LDA gives rhombohedral Ag$_{5}$Pd (R32, #155) a density of states N(E) averaged over approximately E$_{F}$ ± 0.2 eV of 0.283 states/eV per atom.
PET-OMAD-S (machine-learned potential) gives monoclinic Zr$_{2}$AlC (C2/m, #12) a Γ-point frequency of the computational cell's topmost phonon branch of 596.7 cm^-1.
LDA gives monoclinic Cu$_{2}$CdSnSSe$_{3}$ (Cm, #8) (+3% uniaxial strain along [010]) a V/N of 22.6 Å3/atom.
HSE06+D3(BJ) gives trigonal ordered W$_{0.5}$Mo$_{0.5}$S$_{0.5}$Se$_{1.5}$ (P3m1, #156) a theoretical energy band gap of 1.10 eV.
r2SCAN+rVV10 gives Al2GaB2P5 (Cm) a V/N of 16.5 Å3/atom.
HSE06 gives orthorhombic Rb$_{2}$CuAuC$_{4}$ (Pmmm, #47) a V/N of 27.0 Å3/atom.
PBEsol+D3(BJ) predicts that trigonal CsSrGaCl$_{6}$ (P312, #149) has an electron effective mass m* of 0.83 m0.
SevenNet-0 (machine-learned potential) gives PtCuAl (P-3m1) a minimum optical phonon frequency ω$_{min}$ at the Γ point (imaginary modes negative) of 42.16 cm^-1.
In the lab, LiAlO2 (phase not stated) shows a formation enthalpy of -1189.6 kJ/mol (298 K). SevenNet-l3i5+D3(BJ) (machine-learned potential) gives LiAlO2 (R-3m) a formation energy of -2.61 eV/atom.
In the lab, MgBr2 (P-3m1) shows a band gap of 8.2 eV. rev-vdW-DF2 predicts that rhombohedral MgBr$_{2}$ (R-3m, #166) has a theoretical min. direct gap of 4.203 eV.
optB88-vdW predicts that WPt3 (P4/mmm) has a density of states N(E) averaged over approximately E$_{F}$ ± 0.2 eV of 0.790 states/eV per atom and a mean Fermi velocity ⟨v$_{F}$⟩ of 4.998 10⁵ m/s.
r2SCAN gives trigonal TlGa$_{3}$Al$_{2}$P$_{6}$ (P3m1, #156) a V/N of 21.4 Å3/atom.
PBEsol gives orthorhombic Pt$_{3}$GeSi$_{2}$ (C222, #21) a minimum optical phonon frequency ω$_{min}$ at the Γ point (imaginary modes negative) of 54.22 cm^-1.
r2SCAN+rVV10 predicts that monoclinic In$_{5}$GaAs$_{2}$P$_{2}$Sb$_{2}$ (C2, #5) (remark: doubtful: the gap is so narrow that the bands may be inverted) has an electron effective mass m* of 0.02 m0.
LDA predicts that orthorhombic ordered Rb$_{0.5}$K$_{0.5}$CuO (Amm2, #38) (remark: doubtful: it includes the strain energy of another functional's geometry) has a KCuO–RbCuO mixing energy (Cmcm endmembers as reference) of 6.241 meV/atom.
Tersoff (force field) predicts that GeSi7 (P-4m2) (+4.5% biaxial strain in the (001) plane, other dimensions held) has a total energy per atom referenced to zero strain of 49.84 meV/atom and a direction-averaged in-plane stress σ$_{ip}$ (positive for tension) of 7.946 GPa.
r2SCAN gives Ba2CoAuN (P4/mmm) (at 4.5 GPa) a minimum optical phonon frequency ω$_{min}$ at the Γ point (imaginary modes negative) of 30.78 cm^-1.
AM05 gives hexagonal ordered Zr$_{0.5}$Ti$_{0.5}$As (P6$_{3}$mc, #186) a density of states N(E) averaged over approximately E$_{F}$ ± 0.2 eV of 0.398 states/eV per atom.
PBEsol gives ZrMnCoGe (F-43m) (-1.5% biaxial strain in the (001) plane) a V/N of 13.0 Å3/atom.
RPA@r2SCAN predicts that tetragonal HfV$_{3}$N$_{4}$ (I4/mmm, #139) has a formation energy of -1.20 eV/atom.
optB88-vdW predicts that monoclinic Sr$_{2}$ScSbO$_{6}$ (C2/m, #12) has an electron effective mass m* of 0.58 m0.
r2SCAN predicts that hexagonal BaRuTe (P-6m2, #187) has a D$_{calc}$ of 6.973 g/cm³, a mean nearest-neighbour (NN) spacing of 2.926 Å, a unit-cell parameter a of 4.485 Å, a c-axis length of 5.004 Å and a Ru-site bond length averaged over the 3 nearest neighbours of 2.589 Å.
HSE06 gives orthorhombic KAg$_{2}$ (Imma, #74) (remark: without LO-TO splitting) an ω$_{max}$(Γ) of 131 cm^-1.
PET-OMat-S (machine-learned potential) predicts that tetragonal ordered Cs$_{1.5}$Rb$_{0.5}$N$_{3}$Br (P4, #75) has a single-crystal elastic constant C44 of 3.89 GPa, a ν$_{VRH}$ of 0.276, a longitudinal wave velocity of the polycrystalline aggregate of 2.613 km s⁻¹, a transverse acoustic velocity v$_{T}$ in polycrystalline form of 1.453 km s⁻¹ and a θ$_{D}$ from elastic constants of 158.1 K.
PBEsol+SOC predicts that orthorhombic ordered Rb$_{0.5}$K$_{0.5}$NaSe$_{0.5}$S$_{0.5}$ (Imm2, #44) has a theoretical energy band gap of 2.02 eV.
r2SCAN predicts that orthorhombic Pt$_{4}$ZnCuAl$_{2}$ (Cmmm, #65) has a formation energy of -0.81 eV/atom.
r2SCAN+D3(BJ) gives rhombohedral ordered In$_{0.4}$Al$_{0.6}$N (R3m, #160) a V/N of 12.3 Å3/atom.
GAM predicts that RuPt (P4/mmm) has a density of states N(E) averaged over approximately E$_{F}$ ± 0.2 eV of 1.602 states/eV per atom and a mean Fermi velocity ⟨v$_{F}$⟩ of 4.213 10⁵ m/s.
HSE06 predicts that tetragonal Mg$_{5}$Y$_{3}$ (I4/mmm, #139) (remark: doubtful: it includes the strain energy of another functional's geometry) has a formation energy of -0.12 eV/atom.
PET-OMat-S (machine-learned potential) predicts that NbWTiO9 (P3m1) has a V/N of 15.0 Å3/atom.
Experimentally, V2O5 (Pmmn) has a volume of 12.65 Å³/atom (diffraction). HSE06+D3(BJ) gives beta-V$_{2}$O$_{5}$ (P2$_{1}$/m, #11) a V/N of 11.1 Å3/atom.
Experimentally, Mg2GeO4 (spinel, Fd-3m) has an optical gap of 5.1 eV (film, spectroscopic ellipsometry). HSE06 predicts that orthorhombic Mg$_{2}$GeO$_{4}$ (Imma, #74) (+1% uniaxial strain along [001]) has a theoretical energy band gap of 4.95 eV.